Task: estimate the LDA result for Na3Mg2BiO6 (space group C2/m).
Answer: atomic volume 11 Å3/atom

Q: What does HSE06 give for Ta5Mo (space group Cmmm)?
A: The atomic volume is 18 Å3/atom.

Task: estimate the SevenNet-0 (machine-learned potential) result for K2AlH5 (space group P4/mmm).
Answer: atomic volume 15 Å3/atom

Q: What does HSE12s give for TaNiSi (space group F-43m) (at 15 GPa)?
A: The atomic volume is 14 Å3/atom.

Task: estimate the vdW-DF3-opt1 result for ordered Cs0.5Li0.5CuBr2 (space group I222).
Answer: atomic volume 30 Å3/atom

Q: What does r²SCAN give for Al2BAs3 (space group P3m1) (P = 4.5 GPa)?
A: The atomic volume is 19 Å3/atom.

Q: What does LDA give for wurtzite boron arsenide (space group P6_3mc)?
A: The atomic volume is 13 Å3/atom.
As measured, BAs (F-43m) has a volume of 13.63 Å³/atom (diffraction).

Task: estimate the r2SCANh result for RbNaPtC2 (space group P3m1).
Answer: atomic volume 23 Å3/atom